Calculated properties

GeSi5N8 in R-3m, (0001) in-plane biaxial strain of +1.6% by GFN1-xTB (tight binding) => average volume per atom 9 A^3/atom
SrTiO3 (strontium titanate) in Amm2 by DFT-LDA (remark: doubtful) => average volume per atom 12 A^3/atom [expt.: SrTiO3 (Pm-3m): volume 11.91 Å³/atom (diffraction)]
NbNi9Ga2 in P4/mmm by PET-OMat-S (machine-learned potential) => average volume per atom 12 A^3/atom
CaHfH6 in C2/m by PET-MAD-S 1.6 (machine-learned potential) => average volume per atom 8 A^3/atom
CoAg in P6_3/mmc by DFT (PBEsol) => average volume per atom 14 A^3/atom
Sn3SiC4 in P-43m by PET-OMAD-S (machine-learned potential) => average volume per atom 14 A^3/atom
WMo2Si6 in C222, +2% biaxial strain in the (010) plane by rSCAN => average volume per atom 14 A^3/atom
Nb8Ni2SnSi in P422, +2.25% biaxial strain in the (110) plane by DFT (PBEsol) => average volume per atom 17 A^3/atom